First-principles data

| crystal | symmetry | system | theory | remark | result | experiment |
|---|---|---|---|---|---|---|
| ilmenite-type MgGeO₃ | R3̄, #148 | at p = 4 GPa | PBEsol | - | compression modulus 196 GPa | MgGeO3 (ilmenite, R-3) at ambient pressure: bulk modulus = 195 GPa (powder, isothermal, diamond anvil cell XRD) |
| α-WB | I4₁/amd, #141 | - | PBEsol | - | compression modulus 362 GPa | bulk modulus = 381 GPa (powder, radial X-ray diffraction in a diamond anvil cell to 36 GPa) |
| rock-salt HfN | Fm3̄m, #225 | - | PET-OMat-S (machine-learned potential) | - | formation energy from the elements -1.8 eV per atom | formation enthalpy = -369.2 kJ/mol (298.15 K) |
| Ag | - | (001) in-plane biaxial strain of +0.75% | revPBE | doubtful: the k-mesh, or the interpolation on it, may be too coarse | cell volume per atom 18 Å3/atom | unstrained Ag (Fm-3m): volume = 17.06 Å³/atom (diffraction) |
| wurtzite ZnS | P6₃mc, #186 | - | PBEsol | - | G_VRH 33.88 GPa; modulus of elasticity (Hill average) 88.96 GPa; elastic modulus C11 127.0 GPa; elastic modulus C12 60.72 GPa; elastic modulus C13 46.91 GPa | shear modulus = 33.3 GPa (single crystal), Young's modulus = 87.3 GPa (single crystal), C11 = 124 GPa (wurtzite (2H), single crystal, 298 K), C12 = 59 GPa (single crystal, ultrasonic), C13 = 45 GPa (wurtzite (2H), single crystal, 298 K) |
| TiTa₂N₃ | P6̄m2, #187 | - | PBEsol | - | ρλ along the c-axis 94.04 10⁻¹⁶ Ω m² | - |
| Li3Sb | Fm-3m | +0.8% biaxial strain in the (001) plane | CHGNet 0.3.0 (machine-learned potential) | - | energy difference ΔE with respect to the unstrained lattice -0.328 meV/atom; mean in-plane stress σ∥ (positive = tensile) -0.303 GPa | - |
| MoVC₂ | P3̄m1, #164 | - | PBEsol | - | lattice parameter a 2.866 Å; unit-cell parameter c 5.449 Å; ρ 7.321 g/cm^3; mean nearest-neighbour distance 2.124 Å | - |
| tetragonal TiH₂ | - | - | PBEsol | - | Debye temperature from elastic constants 450.3 K | - |
| Os | P63/mmc | - | WC | - | density of states N(E) averaged over approximately EF ± 0.2 eV 0.588 states/eV per atom; direction-averaged Drude plasma frequency 8.607 eV; basal-plane Drude plasma energy ħω_p 8.120 eV; intraband plasma frequency ωp (E ∥ c) 9.506 eV; directionally averaged resistivity–mean free path product 5.482 10⁻¹⁶ Ω m²; ρλ perpendicular to the c-axis 6.338 10⁻¹⁶ Ω m² | - |
| Ti₂GaC MAX phase | P6₃/mmc, #194 | - | PW91 | - | cell volume per atom 14 Å3/atom | - |
| wurtzite Si₀.₅Ge₀.₅ | - | (0001) biaxial strain, ε∥ = -2.4%, ε⊥ = 0 | PBEsol | doubtful: the gap is so narrow that the bands may be inverted | me* 0.25 m₀ | - |
| TaWC | P3m1, #156 | - | r²SCAN | - | elastic modulus C13 194.5 GPa; elastic modulus C33 554.1 GPa; elastic modulus C44 161.5 GPa; direction-averaged Drude plasma frequency 5.827 eV; basal-plane Drude plasma energy ħω_p 5.608 eV; intraband plasma frequency ωp (E ∥ c) 6.241 eV | - |
| Pd₃Cu₃Sn₂ | P6̄m2, #187 | - | PBEsol | - | compression modulus 152 GPa | - |
| Li₃Ca | Pm3̄m, #221 | - | r²SCAN | doubtful: it includes the strain energy of another functional's geometry | mixing enthalpy (reference states: Ca and Li, both in space group Fm3̄m) 58.39 meV/atom | - |
| cubic Laves phase Rh₂La | - | - | r²SCAN | - | resistivity ρ at 300 K 29 μΩ-cm | - |